Compound; Symmetry; experimental value; Theory; Remark; Result
Rb2PtH2; R-3m; -; DFT-HSE06; -; "calculated direct band gap 3.27 eV; calculated electronic band gap E_g with SOC included 2.92 eV; calculated direct band gap with SOC 2.92 eV"
NH4VBr3; P63; -; r2SCAN+U+rVV10; -; "distance to the convex hull 3 meV atom⁻¹; crystallographic density D_x 3.44 g/cc"
CsCuHgS2; P2/c; -; DFT-HSE06; -; calculated VBM–CBM gap 2.60 eV
HfZr2NiRh2In3; Amm2; -; DFT-r2SCAN; -; density of states at the Fermi energy 0.41 per eV per atom
ScCrV2O6; P1; -; r2SCAN+U; -; "average partial charge on scandium by Bader partitioning 2.08 e; average partial charge on chromium by Bader partitioning 1.87 e; average partial charge on vanadium by Bader partitioning 1.95 e; average partial charge on oxygen by Bader partitioning -1.31 e"
CaYMg6; Amm2; -; DFT-r2SCAN; -; "width of the energy range where the principal components of Re ε differ in sign 0.00 eV; average imaginary part of the interband relative permittivity (800–2500 nm) 42"
ScRhF6; R-3; -; DFT-r2SCAN; -; "avg. Bader vol. (Sc) 8.2 Å^3; avg. Bader vol. (Rh) 11.8 Å^3; avg. Bader vol. (F) 14.3 Å^3"
Zr2Si; I4/mcm; -; DFT-r2SCAN; -; "reflectance (λ = 450 nm) 51 %; reflectance (λ = 550 nm) 49 %; reflectance (λ = 633 nm) 54 %; reflectance (λ = 650 nm) 53 %"
Cd2P3I; C2/c; "band gap = 1.74 eV (powder); Cd2P3I (Cc): band gap = 1.83 eV"; DFT-r2SCAN; -; "calculated direct band gap 1.89 eV; calculated electronic band gap E_g with SOC included 1.41 eV"
Rb2BiCu3F12; R-3m; -; DFT-r2SCAN; -; "magnitude of the Cu spin magnetic moment with spin-orbit coupling 0.96 μ_B; total spin magnetic moment with spin-orbit coupling 3.99 μB per formula unit"
RbNaOs2O8; C2/m; -; DFT-r2SCAN; -; "distance to the convex hull 47 meV atom⁻¹; E_coh per atom 4.73 eV atom⁻¹; crystallographic density D_x 4.31 g/cc; ΔH_f (incl. SOC) -1.326 eV atom⁻¹"
Ba2AgGa4Sn3; P-4m2; -; DFT-r2SCAN; -; "volume-normalized absorption cross section of a small nanosphere in water (400–700 nm) 13 μm²/μm³; volume-normalized absorption cross section of a small nanosphere in water (700–1350 nm) 4.7 μm²/μm³"
Ca3PtSn3Bi2; P-62m; -; r2SCAN+rVV10; -; "wavelength of the reflectance dip 660 nm; reflectivity at the dip wavelength 46 %"
Fe3Sb(PO4)6; R3; -; r2SCAN+U; -; net magnetization 0.26 μ_B/atom
Ca2(SO4)(OH)2; C2/c; -; DFT-r2SCAN; -; "band gap pressure coefficient 63.7 meV/GPa; calculated band gap volume deformation potential -3.80 eV; calculated hydrostatic deformation potential of the lowest direct gap (dE/d ln V) -3.21 eV; hydrostatic bulk modulus 59.6 GPa"
Y7Cu2Te2; Imm2; -; DFT-r2SCAN; -; "average partial charge on yttrium by Bader partitioning 1.21 e; average partial charge on copper by Bader partitioning -2.53 e; average partial charge on tellurium by Bader partitioning -1.71 e"
LaZn2AlSi; Imm2; -; DFT-r2SCAN; -; "ε_2^inter(0.5 eV) 86; ε_2^inter(0.75 eV) 44; ε_2^inter(1 eV) 35; ε_2^inter(1.25 eV) 35; ε_2^inter(1.5 eV) 27; ε_2^inter(2 eV) 21"
Eu2AlSbO7; Imma; -; DFT-r2SCAN; -; "Sb NQCC (absolute value) 164 MHz; highest ν_NQR(Sb) 48.9 MHz"
Cu6OF11; P1; -; DFT-r2SCAN; -; "elastic stiffness C44 13.2 GPa; elastic stiffness C55 26.7 GPa; elastic stiffness C66 38.7 GPa; elastic stiffness C14 0.0 GPa; elastic stiffness C15 -8.8 GPa; elastic stiffness C16 -10.2 GPa"
Y3Pt2AgIn3; P-62m; -; DFT-r2SCAN; metallic, and in good metals electrons carry most of the heat; "B/G 2.16; longitudinal elastic wave velocity (v_l) 4.14 km/s; transverse sound velocity 2.21 km/s; mean sound speed 2.47 km/s; Θ_D 263 K; κ_min 0.61 W m⁻¹ K⁻¹"
BaSrCa2Au4; R-3m; -; DFT-r2SCAN; -; "reflectance (λ = 450 nm) 32 %; reflectance (λ = 550 nm) 49 %; reflectance (λ = 633 nm) 61 %; reflectance (λ = 650 nm) 64 %"
V5Ni4Pt; P4/mmm; -; DFT-r2SCAN; -; "average partial charge on vanadium by Bader partitioning 0.88 e; average partial charge on nickel by Bader partitioning -0.84 e; average partial charge on platinum by Bader partitioning -1.03 e"
Ca2ScGaSe5; Cmc21; -; r2SCAN + spin-orbit coupling; -; "spin-orbit splitting energy Δ_0 of the valence band 0.31 eV; hole-band spin splitting 0.00 meV; spin-splitting coefficient α_VB 0.11 eV Å; conduction-electron spin splitting 0.00 meV"
La3CuO6; Cmc21; -; DFT-HSE06; -; calculated direct band gap 2.21 eV
C13H17NO3; P-1; -; r2SCAN+rVV10; -; ΔE_f -0.29 eV atom⁻¹
CeUZn2Sb2O2; P4mm; -; DFT-r2SCAN; -; "occupation n_5d per Ce atom 1.4; E_F-referenced center of mass of the occupied Ce 5d partial DOS -5.18 eV; occupation n_4f per Ce atom 1.3; E_F-referenced center of mass of the occupied Ce 4f partial DOS -0.72 eV; occupation n_6d per U atom 1.6; E_F-referenced center of mass of the occupied U 6d partial DOS -5.24 eV"
Cr(NH3)4ICl2; C2/m; -; r2SCAN+U+rVV10; -; "m_h at 22° to [001] 9.5 mₑ; hole effective mass at 6° from [101] 16 mₑ"
HfCo2Ir; P4/mmm; -; DFT-r2SCAN; -; "density of states at the Fermi level with spin-orbit coupling 0.73 per eV per atom; cohesive energy including spin-orbit coupling 5.80 eV atom⁻¹"
Rb2NaPaTe4; P2/m; -; DFT-HSE06; -; calculated VBM–CBM gap 1.63 eV
CaCuZn6; P4/mmm; -; DFT-r2SCAN; -; "L* (CIELAB colour) 92; a* 2; b* value 4; C*_ab 5"
Ca2Zn2Sn; Cmmm; -; DFT-r2SCAN; -; "width of the energy range where the principal components of Re ε differ in sign 0.00 eV; average imaginary part of the interband relative permittivity (800–2500 nm) 21"
LiYbCu2P2; P-3m1; -; DFT-r2SCAN; -; magnitude of the Yb spin magnetic moment with spin-orbit coupling 0.23 μ_B